First-principles data

Compound  Symmetry  System  expt.  Functional  Remark  Result
NbAu2  P6/mmm  Pt substituting for Au, 5.56% Pt  -  r2SCAN meta-GGA  -  cell parameter a 4.651 Å; lattice constant c 2.743 Å; mean dopant–neighbour distance over the 11 closest atoms 2.847 Å; lattice volume change on a per-atom basis -0.492 %
TaPd2  Immm  Na substituting for Ta, 1 in 9  -  r2SCAN meta-GGA  -  substitution energy 2.07 eV
skippenite (Bi2Se2Te)  R-3m, no. 166  -  Bi2Se2Te (alloy, R-3m): band gap = 0.25 eV (ARPES at 10-80 K)  r²SCAN+rVV10  -  computed largest E_g near the Fermi energy 0.973 eV; computed energy gap between occupied and unoccupied states 0.973 eV
InRh5Ta4  P4/mmm, no. 123  (110) surface, 6.1 Å film  -  HSE06 hybrid DFT  -  electronic density of states near the Fermi level (within about 0.2 eV) 0.536 states/eV per atom
Pb2MoO5  I4mm  -  Pb2MoO5 (C2/m): band gap = 4.25 eV (single crystal, optical absorption edge)  DFT-LDA  -  computed bandgap energy 2.28 eV
ordered GaTe0.375Se0.625  Cm, no. 8  2D form, 2 layers  -  PBEsol+D3  doubtful  CBM depth below vacuum 4.38 eV
Co4CuRu2  P3m1, no. 156  -  -  vdW-DF  -  electronic density of states near the Fermi level (within about 0.4 eV) 1.058 states/eV per atom; spin polarization around the Fermi energy -33.10 %; highest spin moment of any atom 1.635 μB
HoRu2Si2  I4/mmm, no. 139  (100) surface, 4.1 Å film  -  DFT (PBEsol)  -  mean NN distance 2.459 Å; geometric slab thickness excluding atomic radii 2.212 Å; shortest interatomic distance 2.334 Å
Nb4Ni3Pt  Fmm2, no. 42  -  -  r2SCAN meta-GGA  doubtful: the cell and its end members may not have kept one structure  energy of mixing ΔE_mix (reference states: NbPt and NbNi, both in space group Pmma) 21.23 meV per atom
RhCo2NiAl4  R-3m  -  -  HSE06 hybrid DFT  doubtful: it includes the strain energy of another functional's geometry  formation enthalpy -0.82 eV atom⁻¹
Th2Ge  I4/mcm  (101) surface, 4.6 Å film  -  HSE06 hybrid DFT  -  computed bandgap energy 0.00 eV
CrFr2Se2  Ibam, no. 72  Li on the Cr site, 1 in 6  -  DFT (PBEsol)  -  substitution energy -2.38 eV
Hf2ZrTiN4  C2/m  (010) surface, 4.7 Å film  -  DFT (PBEsol)  -  work function φ 3.45 eV
YAsS  Pnma  (010) surface, 5.7 Å film  -  HISS  -  computed bandgap energy 0.00 eV
O6V2Zn  C2, no. 5  Te on the vanadium site, 1 in 8  -  DFT (PBEsol)  -  cell parameter a 9.947 Å; b-axis lattice constant 3.653 Å; lattice constant c 6.771 Å; mean dopant–neighbour distance over the 2 closest atoms 1.873 Å; lattice volume change on a per-atom basis 2.398 %
GeHfO3  R3m, no. 160  Ag on the Ge site, 1 in 7  -  r2SCAN meta-GGA  -  cell parameter a 5.769 Å; lattice constant c 7.345 Å; mean dopant–neighbour distance over the 3 closest atoms 2.571 Å; lattice volume change on a per-atom basis 0.333 %
CaHf2N4Sc  Imma, no. 74  (110) surface, 6.9 Å film  -  r²SCAN+D3(BJ)-ATM  -  work function φ 1.98 eV
Mg3Sc12Zr  P4/mmm, no. 123  Hf on the Sc site (site 2 of 5), 1 in 24  -  N12  doubtful: it includes the strain energy of another functional's geometry  substitution energy 0.10 eV
Ru6TaW  P4/mmm, no. 123  neutral Ta-site vacancy, 32-atom cell  -  r2SCAN meta-GGA  -  average outward displacement of the defect's nearest neighbors -0.060 Å; maximum host-atom displacement 0.152 Å
CGe6Si7  R3, no. 146  Ga on the Si site (site 2 of 3), 1 in 14  -  HSE06 hybrid DFT  -  computed largest E_g near the Fermi energy 0.927 eV; computed energy gap between occupied and unoccupied states 0.000 eV
Al2Au5Zn2  C2/m, no. 12  (001) surface, 5.2 Å film  -  HSE06 hybrid DFT  -  computed bandgap energy 0.00 eV
Y5Co2Si  Fmmm  La substituting for Y (5-fold site), 1 in 20  -  optB88-vdW  -  electronic density of states near the Fermi level (within about 0.4 eV) 0.981 states/eV per atom
ordered Mg0.2Cd0.8Se0.2Te0.8  Cm, no. 8  Br on the Te site (site 1 of 4), 1 in 12  -  r2SCAN meta-GGA  -  cell parameter a 15.15 Å; b-axis lattice constant 4.597 Å; lattice constant c 11.18 Å; mean dopant–neighbour distance over the 4 closest atoms 2.957 Å; lattice volume change on a per-atom basis 0.975 %
double perovskite CaF6He2Zr  -  (110) surface, 9.0 Å film  -  r²SCAN+D3(BJ)-ATM  -  CBM depth below vacuum 3.10 eV
MnNi3Pd  Cm, no. 8  -  -  r2SCAN meta-GGA  -  electronic density of states near the Fermi level (within about 0.4 eV) 0.895 states/eV per atom; spin polarization around the Fermi energy -54.61 %; highest spin moment of any atom 3.443 μB
V3Te  Pm-3n  -  -  r2SCAN meta-GGA  -  formation enthalpy -0.19 eV atom⁻¹
AgF5K  C2/m, no. 12  -  -  DFT (PBEsol)  -  frequency of the lowest Γ-point optical mode (negative values denote imaginary frequencies) 79.91 cm^-1
ZrTi2VN4  R-3m  (11-20) surface, 6.0 Å film  -  HISS  -  electronic density of states near the Fermi level (within about 0.2 eV) 0.315 states/eV per atom
Se3Tl2Zr  P2_1/m, no. 11  neutral Zr-site vacancy, 24-atom cell  -  GW (G0W0 from HSE06)  doubtful  computed largest E_g near the Fermi energy 0.827 eV; computed energy gap between occupied and unoccupied states 0.827 eV
CdSe3Zn2  P31m, no. 157  (10-10) surface, 12.2 Å film  -  r²SCAN+D3(BJ)-ATM  -  surface formation energy 0.44 J/m2
BCsH4  F-43m, no. 216  (001) surface, 14.4 Å film  -  HLE17  -  CBM depth below vacuum 0.99 eV
PtTa5  Cmmm, no. 65  -  -  EAM (force field)  without LO-TO splitting  highest Γ-point phonon frequency 162 cm^-1